Calculated properties

Ac4N2S3 (C2/m); r²SCAN; average volume per atom: 28 Å³/atom
CuGa (Pm-3m); r²SCAN+rVV10; average volume per atom: 13 Å³/atom
MoCl4 (P-1); r²SCAN+U+rVV10; average volume per atom: 25 Å³/atom
K4OBr2 (I4/mmm); r²SCAN+rVV10; average volume per atom: 30 Å³/atom [expt.: volume 31.25 Å³/atom (diffraction)]
La2Zn3Al (P6/mmm); r²SCAN; average volume per atom: 24 Å³/atom
Eu3Cu2Be2P4 (P-3m1); r²SCAN; average volume per atom: 18 Å³/atom
SrCrTeO6 (Cc); r²SCAN+U; average volume per atom: 14 Å³/atom
AgSe3I (Pmna); r²SCAN+rVV10; average volume per atom: 28 Å³/atom [expt.: volume 28.29 Å³/atom (diffraction)]
Cd3Si8P8Br6 (P312); r²SCAN+rVV10; average volume per atom: 25 Å³/atom
K3WO3F3 (I4mm); r²SCAN+rVV10; average volume per atom: 18 Å³/atom
TlLuTe2 (R-3m); PBE; average volume per atom: 34 Å³/atom
MgInGaTe4 (P3m1); HSEsol; average volume per atom: 32 Å³/atom
ErCoSn (Pnma); PBE; average volume per atom: 20 Å³/atom [expt.: volume 19.81 Å³/atom (diffraction)]
FeB-type MnB (Pnma); r²SCAN; average volume per atom: 8 Å³/atom [expt.: volume 8.58 Å³/atom (diffraction)]
ordered MgTe0.25Se0.75 (P-6m2); r²SCAN+rVV10; average volume per atom: 22 Å³/atom
gamma-NaFeO2; r²SCAN+U; average volume per atom: 14 Å³/atom [expt.: NaFeO2 (Pna21): volume 13.60 Å³/atom (diffraction)]
K2Mg4SnSb2 (I4/mmm); PBE; average volume per atom: 30 Å³/atom
U2Pt3Si (P6_3/mmc); PBE; average volume per atom: 18 Å³/atom
NaTe (Pbam); r²SCAN+rVV10; average volume per atom: 28 Å³/atom
Cr2O5 (C2/c); r²SCAN+U; average volume per atom: 12 Å³/atom
Li2YScO4 (P2_1/m); r²SCAN; average volume per atom: 11 Å³/atom
Rb2Os2Mo6O27 (P-3); r²SCAN+U; average volume per atom: 19 Å³/atom
CrReMn2H2 (C2/m); PBE; average volume per atom: 9 Å³/atom
Pb2SiO4 (C2); r²SCAN+rVV10; average volume per atom: 19 Å³/atom
Na2ZnSiS4 (Pc); HSEsol; average volume per atom: 22 Å³/atom
FeBr2 (Pnnm); r²SCAN+U+rVV10; average volume per atom: 25 Å³/atom [expt.: FeBr2 (P-3m1): volume 25.63 Å³/atom (293 K, diffraction)]
Na2Li3AuS3 (C2/m); r²SCAN; average volume per atom: 19 Å³/atom
Sr2Ni3CuP4 (P-4m2), spin polarization neglected; r²SCAN; average volume per atom: 17 Å³/atom
Cs3GeF7 (P4/mbm); r²SCAN; average volume per atom: 20 Å³/atom [expt.: volume 20.06 Å³/atom (diffraction)]
NaBaLaTe3 (Cmcm); PBE; average volume per atom: 37 Å³/atom
NiSiP (P213); PBE; average volume per atom: 14 Å³/atom
MgSnTeO6 (P312); r²SCAN; average volume per atom: 12 Å³/atom